DFT results

KCrS2 (R-3m), Sr substituting for K, 1 in 7 | revTPSS | M_tot per cell 22 Bohr magnetons | largest on-site spin moment 3.112 Bohr magnetons
bcc molybdenum | PBE | volume per atom 16 Å³ per atom [experiment: volume 15.59 Å³/atom (diffraction)]
hafnium silicon selenide (HfSiSe) (P4/nmm), (100) surface, 8.9 Å thick film | PBE | computed E_gap 0.0 eV
PtPdSi2 (Pmn2_1) | PBE | electronic density of states near the Fermi level (within about 0.4 eV) 0.265 states/eV per atom